When Pt2AuAg in P2/m is calculated with EAM (force field), the average volume per atom is 16 Å³/atom.
We ran GGA-PBEsol on GeSnSi4N8 in P1 (+1.2% uniaxial strain along [100]) and found that its E(ε) − E(0) is 1.760 meV per atom and its σ_uniaxial (tensile > 0) is 4.447 GPa.
We ran SevenNet-l3i5 (machine-learned potential) on BiGaO3 in Imma and found that its average volume per atom is 12 Å³/atom.
We ran GGA-PBE on ordered Cs0.5K0.5Au in P4/mmm (remark: doubtful: the gap is so narrow that the bands may be inverted) and found that its direction-averaged hole mass mh (harmonic mean) is 0.174 m0.
We ran GGA-PBEsol on magnesium metasilicate in Imm2 (Imm2 before geometry optimization) and found that its polycrystalline shear modulus in the Voigt-Reuss-Hill approximation is 93.99 GPa, its VRH Young's modulus is 245.3 GPa, its Poisson's ratio from the Hill-averaged bulk and shear moduli is 0.305, its aggregate compressional wave velocity VP is 9.330 km s⁻¹ and its isotropic aggregate VS is 4.939 km s⁻¹. Experiment gives MgSiO3 (Pbca) a Poisson's ratio of 0.215 (295 K, Voigt-Reuss-Hill average of measured elastic constants). Experiment gives MgSiO3 (bridgmanite, Pnma) a shear modulus of 184.2 GPa. Experiment gives MgSiO3 (orthorhombic) a longitudinal speed of sound of 8.078 km/s (single crystal, 298 K, Hill average from single-crystal elastic constants, Brillouin scattering). Experiment gives MgSiO3 (perovskite, Pnma) a transverse speed of sound of 6.69 km/s (298 K). Experiment gives MgSiO3 (phase not stated) a Young's modulus of 90 GPa (ceramic).
When InGaS2 in P-3m1 (-0.75% biaxial strain in the (0001) plane) is calculated with PET-OMAD-S+D3(BJ) (machine-learned potential), the E(ε) − E(0) is 0.899 meV per atom and the average in-plane normal stress (+ tensile, − compressive) is -0.869 GPa.
We ran r²SCAN on barium hexafluorostannate in P2/m and found that its mass per unit volume is 4.753 g/cm³, its ⟨dNN⟩ is 2.152 angstrom, its lattice constant a is 4.583 angstrom, its unit-cell parameter b is 3.733 angstrom, its c-axis length is 7.558 angstrom and its angle between the a and c axes of the conventional cell is 90.01 deg.
We ran DFT-LDA on RbCdF3 in Pm-3m (remark: doubtful) and found that its average volume per atom is 16 Å³/atom.
When Pb3ZrTi2O9 in Pm (-1.6% uniaxial strain along [001]) is calculated with GGA-PBEsol, the E(ε) − E(0) is 2.041 meV per atom and the σ_uniaxial (tensile > 0) is -3.002 GPa.
We ran GGA-PBE on orthorhombic stannous fluoride and found that its average electron effective mass is 0.66 m0.
When Nb2CN in I4/mmm is calculated with revPBE (remark: doubtful: it includes the strain energy of another functional's geometry), the energy difference ΔE with respect to the P4/nmm ordered configuration is -12.77 meV per atom.
We ran LAK on IrPtSi2 in Pmn21 (remark: doubtful: it includes the strain energy of another functional's geometry) and found that its ΔHf is -0.7 eV/atom.
We ran rev-vdW-DF2 on arsenic triiodide in R-3 (+0.8% [1-100] uniaxial strain) and found that its average volume per atom is 37 Å³/atom. In the lab, unstrained AsI3 (R-3) shows a volume of 40.19 Å³/atom (diffraction).
We ran GGA-PBE on Li2MgMn3O8 in R-3m and found that its average volume per atom is 10 Å³/atom.
When wurtzite aluminum antimonide ((11-20) plane strained biaxially by -1.2%) is calculated with GGA-PBE (remark: without LO-TO splitting), the maximum zone-center phonon frequency (no LO-TO splitting) is 319 cm⁻¹. As measured, unstrained AlSb (F-43m) has a highest zone-centre phonon of 319 cm⁻¹ (infrared reststrahlen reflectivity).
We ran r²SCAN on SrZrNi4P4 in C2/m (at 3 GPa) and found that its electronic density of states near the Fermi level (within about 0.2 eV) is 0.303 states/eV per atom.
We ran BLYP on L21 Ru2FeSn and found that its net spin moment is 1.0 μB per atom. Measurements on it find a saturation moment per atom of 0.825 μB (Heusler, 77 K, in a field of 7 kOe).
We ran rSCAN on KScHf2O6 in Amm2 (at 15 GPa) and found that its direction-averaged hole mass mh (harmonic mean) is 1.669 m0.
We ran GGA-PBE on a sheet of WTe2 and found that its calculated direct gap Eg,dir is 1.001 eV.
We ran B3LYP on ordered In0.5Ga1.5O3 in Cm ((010) plane strained biaxially by -2%) and found that its calculated band-gap energy is 3.8 eV. Measurements on In0.5Ga1.5O3 (alloy) find a band gap of 4.55 eV (PLD film).
We ran GGA-PBEsol on lead(II) chloride in Fm-3m (-1.5% [110] uniaxial strain) and found that its E(ε) − E(0) is 0.537 meV per atom and its σ_uniaxial (tensile > 0) is -0.410 GPa.
When HfZrTi2S8 in P2/m is calculated with HSEsol, the calculated band-gap energy is 1.0 eV.
We ran r²SCAN+rVV10 on PbGe3O8 in Cmmm (remark: without LO-TO splitting) and found that its maximum zone-center phonon frequency (no LO-TO splitting) is 818 cm⁻¹.
When Fe2CoCu in P2/m ((001)-plane biaxial strain: +3.6%, cell clamped out of plane) is calculated with GGA-PBE, the calculated band-gap energy is 0.0 eV.
When In3PAs2 in Imm2 is calculated with GFN1-xTB (tight binding), the bulk elastic modulus is 57 GPa.
We ran rev-vdW-DF2 on ReSnTe4 in P3m1 and found that its average volume per atom is 28 Å³/atom.
When a sheet of GeSSe (+0.8% biaxial strain in its plane) is calculated with HSE, the calculated direct gap Eg,dir is 1.494 eV.
We ran GGA-PBEsol on ordered Sn0.5Ge0.5Se2 in Cmmm and found that its electronic density of states near the Fermi level (within about 0.2 eV) is 0.458 states/eV per atom.
When GeSi4C in P3m1 is calculated with GGA-PBEsol, the average volume per atom is 17 Å³/atom.
When CoNiC2O6 in R-3 is calculated with GGA-PBE, the calculated band-gap energy is 0.5 eV.
When RuCoCu4Al6 in P2/m (under 3 GPa pressure) is calculated with PW91, the electronic density of states near the Fermi level (within about 0.4 eV) is 0.436 states/eV per atom.
When ordered Hf0.25Ti0.75O2 in Immm (-1% [010] uniaxial strain) is calculated with GFN1-xTB (tight binding), the average volume per atom is 10 Å³/atom.